Calculated properties

formula	symmetry	case	theory	remark	volume [Å³ per atom]	experiment
AlGaNP	Pmm2, #25	-	PET-OMat-S (machine-learned potential)	-	15.5	-
Ga2NiO4	R3m, #160	[0001] axis strained uniaxially by +0.75%	PET-OMat-S (machine-learned potential)	-	10.7	-
Mn2CrCo	Pmm2	-	MEAM (force field)	-	11.8	-
gamma-La	-	at 2 GPa	DFT (LDA)	-	31.6	La (Fm-3m) at ambient pressure: volume = 37.13 Å³/atom (diffraction)
AlInN4Sc2	P-4m2, #115	+1.5% biaxial strain parallel to (001)	DFT-r2SCAN	-	13.7	-
NbO5Ta	Pm, #6	-	DFT-PBE	-	14.1	-
ordered PbS0.5Se0.5	R-3m, #166	-	optB88-vdW	-	29.3	-
ordered W0.25Mo0.75N	C2/m, #12	[010] axis strained uniaxially by +3%	DFT-r2SCAN	-	10.2	-
InTe	P63/mmc, #194	-	vdW-DF-cx	-	36.0	InTe (Fm-3m): volume = 29.22 Å³/atom (diffraction)
L10 AuNi	-	-	EAM (force field)	doubtful: it relaxed to a cell whose proportions differ from the given one's by over 8%	14.0	-
Heusler AlFe2Mn	Fm-3m, #225	[110] axis strained uniaxially by +1.6%	CHGNet 0.3.0 (machine-learned potential)	not the ground state	11.4	-
Nb2O5	C2/m	-	r2SCAN+SOC	-	17.4	Nb2O5 (C2/c): volume = 11.91 Å³/atom (diffraction)
rocksalt NSc	-	-	DFT-PBE	-	11.5	volume = 11.39 Å³/atom (diffraction)
O6SrTi3	P4/mmm, #123	-	MACE-MPA-0 (machine-learned potential)	-	11.9	-
rocksalt PbS	-	-	DFT-PBE	-	27.4	volume = 25.86 Å³/atom (120 K, diffraction)
CoFe	Amm2	-	optB88-vdW	-	11.3	CoFe (Pm-3m): volume = 11.66 Å³/atom (diffraction)